DFT results

antifluorite Li₂O (111), 15.9 Å slab by LDA => calculated VBM–CBM gap 3.4 eV; vs experiment: bulk Li2O (Fm-3m): optical gap = 6.6 eV (optical absorption)
MnSb₂F₁₂ [P1̄, triclinic], nanosheet, 1 layer thick by r2SCAN+rVV10 => calculated VBM–CBM gap 2.8 eV
Sb2OS2 [C2/m], sheet, 1 layer by HSE06@PBE => calculated VBM–CBM gap 2.7 eV
In6TeSe2S3 [Cm], sheet, 1 layer by HSE06 => calculated VBM–CBM gap 2.4 eV
wolframite-type ScTaO₄ (010), 17.0 Å slab by B3LYP => calculated VBM–CBM gap 5.9 eV
InAl4GaN6 [Pm] by HSE06@PBE => calculated VBM–CBM gap 3.2 eV
zinc-blende SnC by PW91 => calculated VBM–CBM gap 0.6 eV
FeNiTlTeS [C222₁, orthorhombic] by SCAN (remark: not the ground state) => calculated VBM–CBM gap 0.0 eV